First-principles data

Calculations on monoclinic Ta4Nb2C5(110) (C2/m) (4.5-Å-thick slab) with DFT (r2SCAN) yield a calculated bandgap of 0.00 eV.

Calculations on a neutral Se vacancy (site 1 of 5) in a sheet of Zr4SnSe10 (30-atom cell) with DFT (r2SCAN) yield a vertical distance between the top and bottom atoms of 3.685 Å, a mean outward displacement of first-shell atoms from the defect site of 0.498 Å and a maximum host-atom displacement of 0.660 Å.

With HISS, we obtain for Nb2Pt3S8Se2 (P-3m1) a near-Fermi-level density of states (DOS, window half-width ≈ 0.4 eV) of 0.230 states/eV per atom.

With TASK, we obtain for ramsdellite TiO2 (Pnma) a strong-absorption onset (α = 10 μm⁻¹) of 3.800 eV, an optical reflectance for 589 nm light of 17.18 %, an index of refraction n for 589 nm light of 2.416, a 589 nm extinction coefficient of 0.000, an index of refraction n for 193 nm light of 2.034 and a 193 nm extinction coefficient of 1.095. In experiments on TiO2 (anatase, I41/amd), the refractive index is 2.6 (at 589 nm, natural mineral).

With hybrid DFT (HSE06), we obtain for tetragonal YNi2Sb2(100) (P4/nmm) (4.4-Å-thick slab) a calculated bandgap of 0.00 eV.

With DFT (LDA), we obtain for orthorhombic YScSb2 (Pmmn) (remark: doubtful: it includes the strain energy of another functional's geometry) a ΔEf of -1.12 eV atom⁻¹.

With DFT (r2SCAN), we obtain for iridium substituting for silicon (Ir_Si) in cubic Mg2SiO4 (Fd-3m) (sublattice concentration 1/4) a calculated largest eigenvalue gap in the neighborhood of the Fermi level of 1.565 eV and a calculated electronic gap between occupied and empty levels of 0.606 eV. In the lab, undoped Mg2SiO4 (forsterite, Pnma) shows a band gap of 8.4 eV (single crystal).

Calculations on tetragonal Fe5GaAl4 (P4/mmm) with hybrid DFT (HSE06) yield a near-Fermi-level density of states (DOS, window half-width ≈ 0.2 eV) of 0.323 states/eV per atom, a spin polarisation near the Fermi level of -43.73 % and a maximum local spin moment of 2.482 Bohr magnetons.

Calculations on a film, in (110) orientation, of Ag3Cu (roughly 8 Å in thickness, a {100} face of the cubic parent, outermost silver substituted with gold) with HSE12s yield a WF of 4.57 eV.

Calculations on the (10-10) surface of ZrCrGe (P-62m) (5.8 Å film) with DFT (PBEsol) yield a specific surface energy of 2.50 J m⁻².

Calculations on a neutral Cu vacancy in CuCd2GaS4 (Cm) (32-atom cell, from the pure elements) with r2SCAN+D4 yield a ΔEf of 1.05 eV.

With hybrid DFT (HSE06), we obtain for tetragonal Ni4Cu4Zn(001) (I4/mmm) (5.3-Å-thick slab) a WF of 4.79 eV.

With hybrid DFT (HSE06), we obtain for phosphorus substituting for nitrogen (P_N) (site 1 of 4) in monoclinic Hf3N2O3 (Cm) (sublattice concentration 1/8) a calculated largest eigenvalue gap in the neighborhood of the Fermi level of 3.393 eV and a calculated electronic gap between occupied and empty levels of 3.393 eV.

Calculations on monoclinic In5Se (Cm) with SOGGA yield a near-Fermi-level density of states (DOS, window half-width ≈ 0.2 eV) of 0.396 states/eV per atom.

Calculations on monoclinic MgCdZn2Se3S (Cm) with MACE-MPA-0 (machine-learned potential) yield a bulk elastic modulus of 50 GPa.

Calculations on rhombohedral PdRhSe3 (R-3) with DFT (r2SCAN) yield a near-Fermi-level density of states (DOS, window half-width ≈ 0.2 eV) of 0.569 states/eV per atom.

Calculations on monoclinic CsTaSBr4(100) (C2) (11.3-Å-thick slab) with DFT (r2SCAN) yield a conduction band minimum below the vacuum level of 4.50 eV.

With r2SCAN-L, we obtain for tetragonal Zr2Rh2Au (P4/mbm) a near-Fermi-level density of states (DOS, window half-width ≈ 0.2 eV) of 0.717 states/eV per atom.

Calculations on gold substituting for lithium (Au_Li) in hexagonal LiNbO2 (P6_3/mmc) (sublattice concentration 1/8) with hybrid DFT (HSE06) yield an a-axis length of 2.910 Å, a c-axis lattice parameter of 10.89 Å, an average distance from the impurity site to the 6 nearest atoms of 2.359 Å and a relative change in mean atomic volume of 5.984 %.

Calculations on Ba2CuF6 (Cmce) with DFT (r2SCAN) yield an a-axis length of 15.79 Å, a length of lattice vector b of 5.830 Å and a c-axis lattice parameter of 5.925 Å. Experiment gives it a = 15.792, b = 5.915, c = 5.814 Å (diffraction, on the paper's own axes).

With DFT (r2SCAN), we obtain for tetragonal LaTi2Rh2(100) (I4/mmm) (8.5-Å-thick slab) a specific surface energy of 1.70 J m⁻².

With PBEsol+SOC, we obtain for a neutral missing manganese atom (v_Mn) in orthorhombic Mg3MnO4 (Cmmm) (32-atom simulation cell) a cell spin magnetic moment of 4.969 Bohr magnetons, a maximum local spin moment of 4.306 Bohr magnetons and a max. abs. orbital moment on a single atom of 0.028 Bohr magnetons.

With vdW-DF3-opt1, we obtain for cubic RbVN2 (Fd-3m) a C44 of 52.26 GPa and a ν_VRH of 0.351.

Calculations on Mg2Zn6SeSTe6 (Cm) with SevenNet-l3i5 (machine-learned potential) yield a volume of 28.5 Å³/atom.

With MACE-MPA-0 (machine-learned potential), we obtain for tetragonal Ta2RuNiSn2(110) (I-42d) (4.3-Å-thick slab) a specific surface energy of 1.53 J m⁻².

With hybrid DFT (HSE06), we obtain for tetragonal Sc2SnO2 (I4/mmm) (remark: doubtful: it includes the strain energy of another functional's geometry) a ΔEf of -2.61 eV atom⁻¹.

Calculations on a neutral Zr interstitial in Al4HfZr2C6 (R-3m) (52-atom cell) with optPBE-vdW yield a near-Fermi-level density of states (DOS, window half-width ≈ 0.4 eV) of 0.075 states/eV per atom.

With DFT (r2SCAN), we obtain for tungsten substituting for molybdenum (W_Mo) (next to 7 Mo, 6 Nb and 1 V) in monoclinic NbVMo3 (C2/c) (sublattice concentration 1/18) an a-axis length of 4.450 Å, a length of lattice vector b of 15.70 Å, a c-axis lattice parameter of 4.448 Å, an average distance from the impurity site to the 14 nearest atoms of 2.925 Å and a relative change in mean atomic volume of 0.065 %.

Calculations on ZnHfN2 (R-3m) with hybrid DFT (HSE06) yield a calculated bandgap of 2.25 eV.

Calculations on hexagonal Mg3YZn3(0001) (P6_3/m) (11.4-Å-thick slab) with N12-SX yield a calculated bandgap of 0.00 eV.

With PBE0, we obtain for Sn2BiSbSeS4 (Cm) (remark: doubtful: it includes the strain energy of another functional's geometry) a mixing enthalpy with respect to Cm Sn2BiSbSe5 and Cm Sn2BiSbS5 of -6.835 meV atom⁻¹.

With HISS, we obtain for a neutral Sn-on-Ge antisite (site 3 of 3) in SnGe3Si12 (Cm) (48-atom cell) a calculated largest eigenvalue gap in the neighborhood of the Fermi level of 0.623 eV and a calculated electronic gap between occupied and empty levels of 0.623 eV.